According to HSE06, tetragonal Ag2Li2S4Ti in I-42m (ε_[001] = -2%, uniaxial) has an a-axis lattice constant of 5.958 Å, a lattice parameter c of 10.72 Å, a density of 3.539 g/cm3, an average nearest-neighbor distance of 2.370 Å, a shortest Ti–neighbor distance in the first coordination shell of 2.254 Å and a longest Ti–neighbour distance in the first coordination sphere of 2.254 Å. At the HSE06 level, orthorhombic InSb in Cmcm shows a theoretical band gap of 0.0 eV. In the lab, InSb (zinc blende, F-43m) shows a band gap of 0.17 eV (300 K, infrared absorption). At the BLYP level, monoclinic FeNi2Se4 in C2/m (120° spiral magnetic order) shows a DOS within ~0.4 eV of EF of 0.782 states/eV per atom and a largest on-site spin moment of 1.085 μB. At the rev-vdW-DF2 level, Zr2SOH2Br2 in Pm (+1.2% shear strain between [100] and [010]) shows a theoretical minimum direct band gap of 2.521 eV.